Simulation summary

compound, space group, system, theory, remark, result, measured
(100)-oriented Cu2LaSi2 surface, I4/mmm, 6.2 Å thick film, PBEsol, doubtful, average DOS within approximately ±0.2 eV of the Fermi level 0.614 states/eV per atom, -
SSeW, P3m1, "Cl_Se (site 1 of 4), sublattice concentration 1/12", AM05, doubtful, calculated width of the largest electronic gap close to E_F 0.251 eV, "SSeW (P3m1): optical gap = 1.84 eV (film, 1 layer, photoluminescence band centre)"
WMoS4, P-3m1, "Bi substituting for Mo, 1 in 8", HSE06, -, largest on-site spin moment 0.207 Bohr magnetons, -
(010)-oriented SiTi surface, Cmmm, 18.8 Å thick film, AM05, doubtful: it includes the strain energy of another functional's geometry, specific surface energy 1.42 J/m^2, -
(110)-oriented Al2LiNi surface, Fm-3m, 4.2 Å thick film, PBE, -, average DOS within approximately ±0.2 eV of the Fermi level 0.376 states/eV per atom, -
Zr2VW3Si3, Amm2, -, PBEsol, -, calculated VBM–CBM gap 0.00 eV, -
Mg2O3Zn, P21/m, "neutral V_Zn, 24 atoms per supercell", LDA, "doubtful: the moment doesn't fit the electron count, so bands are partly filled on this k-mesh", calculated width of the largest electronic gap close to E_F 3.654 eV; calculated HOMO-LUMO gap 0.000 eV, -
ordered BiI0.75Br0.25, Cm, -, r2SCAN, doubtful: it includes the strain energy of another functional's geometry, formation energy per atom -0.50 eV/atom, -